| Crystal | Space group | System | Functional | Remark | Result | lab value |
|---|---|---|---|---|---|---|
| Pb$_4$Br$_4$I$_3$Cl | Cm, monoclinic | - | DFT-LDA | - | effective mass of electrons 0.41 m0 | - |
| Y2PBi | P4/nmm | - | HSE06 hybrid DFT | - | softest optical mode frequency at q = 0 (negative if unstable) -34.67 1/cm | - |
| Zr2Si3C4Ge | I-4m2 | - | DFT (PBEsol) | without LO-TO splitting | highest phonon wavenumber at q = 0 (without LO–TO splitting) 715 1/cm | - |
| arsenic triselenide (As$_2$Se$_3$) | P$\bar{3}$m1, trigonal | - | DFT-LDA | - | E$_f$ -0.1 eV per atom | As2Se3 (rhomb): formation enthalpy = -102.5 kJ/mol, or -0.2125 eV/atom (298 K) |
| TiCuGaAl | Pmmm | - | DFT (PBEsol) | without LO-TO splitting | highest phonon wavenumber at q = 0 (without LO–TO splitting) 366 1/cm | - |
| In2AlGaTe4 | Cm, No. 8 | - | GAM | doubtful: it relaxed to a cell whose proportions differ from the given one's by over 8% | volume 39 Å^3/atom | - |
| Mg$_5$Se$_2$Te$_3$ | I$\bar{4}$m2, tetragonal | on the lattice of Mg5S2Te3 | DFT-LDA | - | calculated E$_g$ 2.3 eV | - |
| ZnAgSc$_4$ | P4/mmm, tetragonal | - | DFT (PBEsol) | - | E$_f$ -0.2 eV per atom | - |
| ScLaZnIn | F-43m | - | r2SCAN meta-GGA | - | theoretical density 6.050 g/cc; mean nearest-neighbour distance 3.190 Å; cell parameter a 7.366 Å; mean bond length between the Sc site and its 8 nearest neighbours 3.190 Å | - |
| Cu$_2$NaAsTe$_4$ | I$\bar{4}$2m, tetragonal | - | HSE03 | doubtful | effective mass of electrons 0.56 m0 | - |
| Zr$_2$HfC$_3$ | P3m1, trigonal | - | HSE06 hybrid DFT | - | calculated E$_g$ 0.9 eV | - |
| In$_2$TaTi | P4/mmm, tetragonal | - | r2SCAN meta-GGA | - | cell parameter a 2.948 Å; c-axis length 8.795 Å; theoretical density 9.963 g/cc; mean nearest-neighbour distance 2.948 Å | - |
| GaAlW$_2$S$_8$ | Cm, monoclinic | +4.5% shear strain between [010] and [100] | r2SCAN meta-GGA | - | strain energy 4.575 meV/atom; tangential stress 1.676 GPa | - |
| In$_2$Cu$_3$Ni | P$\bar{3}$m1, trigonal | +1.2% biaxial strain in the (10-10) plane | MACE-MPA-0 (machine-learned potential) | - | volume 15 Å^3/atom | - |
| Pb$_5$Ge$_2$Si$_3$ | R3m, rhombohedral | - | DFT-LDA | - | E$_f$ 0.3 eV per atom | - |
| MgSiO3 | C2/m | - | SCAN+rVV10 | doubtful: it includes the strain energy of another functional's geometry | E$_f$ -3.1 eV per atom | MgSiO3 (enstatite, Pbca): formation enthalpy = -1545.6 kJ/mol (298 K, assessed for consistency with phase equilibria) |
| RbBiS2 | R3m | on the lattice of CsBiS2 | HSE06 hybrid DFT | - | calculated minimum direct energy gap 2.501 eV | - |
| Ga$_3$TlO$_4$Cl$_4$ | Fmm2, orthorhombic | - | HSE06+D3(BJ) | - | effective mass of electrons 0.36 m0 | - |
| SrBaS$_2$O$_8$ | R$\bar{3}$, rhombohedral | - | HSE06 hybrid DFT | - | calculated minimum direct energy gap 7.792 eV | - |
| PtRu$_2$Nb | P4/mmm, tetragonal | - | DFT (PBEsol) | - | (ρλ)_avg over directions 7.865 10⁻¹⁶ Ω m²; bulk resistivity × MFP, basal plane 7.332 10⁻¹⁶ Ω m²; ρ × λ parallel to the c axis 9.203 10⁻¹⁶ Ω m²; Poisson's ratio ν$_H$ in the Hill approximation 0.258; longitudinal sound speed in the polycrystalline material 6.155 km s⁻¹; v$_t$ (polycrystal) 3.518 km s⁻¹ | - |
| Pb2SeTe | Pmm2 | +1.6% uniaxial strain along [010] | r2SCAN meta-GGA | - | strain energy 2.671 meV/atom; applied uniaxial stress (σ > 0 for tension) 1.583 GPa | - |
| Sb$_4$Si$_3$GeS$_4$ | I$\bar{4}$2m, tetragonal | - | TM | - | calculated E$_g$ 0.0 eV | - |
| Mg$_2$CuPd | P4/mmm, tetragonal | - | DFT (PBEsol) | - | compression modulus 91 GPa | - |
| B1 lead selenide | - | +1% biaxial strain in the (110) plane, other dimensions held | HSE06 hybrid DFT | - | calculated E$_g$ 0.7 eV | unstrained PbSe (Fm-3m): band gap = 0.26 eV (295 K, optical absorption edge) |
| infinite-layer CuSrO$_2$ | P4/mmm, tetragonal | -1.6% biaxial strain in the (001) plane | DFT (PBEsol) | - | volume 13 Å^3/atom | - |
| ZnCuTi$_4$ | P4/mmm, tetragonal | - | TM | - | density of states N(E) averaged over approximately E$_F$ ± 0.4 eV 0.852 states/eV per atom | - |
| CuNa$_2$LiO$_2$ | I4/mmm, tetragonal | - | SevenNet-l3i5 (machine-learned potential) | - | elastic modulus C$_{44}$ 13.08 GPa; Poisson's ratio ν$_H$ in the Hill approximation 0.270; longitudinal sound speed in the polycrystalline material 5.193 km s⁻¹; v$_t$ (polycrystal) 2.916 km s⁻¹; Θ$_D$ (elastic) 398.0 K | - |
| Nb$_2$Ta$_2$CN | P3m1, trigonal | -2% biaxial strain in the (0001) plane | r2SCAN meta-GGA | - | cell parameter a 3.054 Å; c-axis length 9.947 Å; theoretical density 11.86 g/cc; mean nearest-neighbour distance 2.167 Å; shortest bond length from Ta to its first coordination sphere 2.153 Å; longest Ta bond length in the first coordination shell 2.168 Å | - |
| WPtRh | I4mm | - | optB86b-vdW | - | ρ × λ parallel to the c axis 18.18 10⁻¹⁶ Ω m² | - |
| RuNbWTa | F$\bar{4}$3m, cubic | - | DFT-LDA | - | compression modulus 275 GPa | - |
| Ni$_2$RuY$_3$ | P4/mmm, tetragonal | - | r²SCAN+rVV10 | - | volume 19 Å^3/atom | - |
| Al$_2$InBN$_4$ | P$\bar{4}$2m, tetragonal | at 2.5 GPa | r2SCAN meta-GGA | - | volume strain ε$_V$ -1.123 % | - |